Within LDA+SOC, WAl5 in #155 (under biaxial strain of +2% in the (10-10) plane) is found to have a computed energy band gap of 0.00 eV. β-bismuth niobate (under biaxial strain of +0.5% in the (010) plane) was studied in DFT-PBEsol, where its computed minimum direct energy gap equals 2.662 eV. In experiments on unstrained BiNbO4 (P-1), the band gap is 3.36 eV (powder, diffuse reflectance). BaInVF6 in P312 was studied in DFT-r2SCAN, where its computed energy band gap equals 1.09 eV. Within DFT-PBEsol, Ir7Ni5 in #25 is found to have an atomic volume of 12.7 Å³/atom. Within DFT-r2SCAN, Mn2Pd5Si in #55 (remark: not the ground state) is found to have a computed energy band gap of 0.00 eV. PbAg2GeO4 in I222 (at 4 GPa) was studied in SCAN, where its average electron effective mass equals 0.71 m0. Within PET-OMat-S (machine-learned potential), Co5Al4Sn in #123 (remark: without LO-TO splitting) is found to have a highest phonon wavenumber at q = 0 (without LO–TO splitting) of 389 cm⁻¹. chromium titanium aluminum carbide in #194 (10 GPa) was studied in DFT-r2SCAN, where its N(E) within ~0.4 eV of E_F equals 0.512 states/eV per atom, its DOS spin polarization near E_F equals 32.49 % and its maximum site-projected spin moment equals 1.589 μB. Na2HgSiS3Se in #8 was studied in evGW0@r²SCAN, where its computed minimum direct energy gap equals 3.327 eV. ordered Cd0.2Hg0.8Se in #82 was studied in PET-MAD-S 1.6+D3(BJ) (machine-learned potential), where its formation energy from the elements equals -0.34 eV per atom. Within HSE06+D3, C6H4BrPO2 in #1 (2 GPa) is found to have a computed energy band gap of 3.42 eV. Within PET-MAD-S 1.6 (machine-learned potential), calcium hexafluorotitanate in #225 (under biaxial strain of -1% in the (001) plane) is found to have an elastic strain energy of 2.068 meV atom⁻¹ and a mean biaxial stress (tension positive) of -1.941 GPa.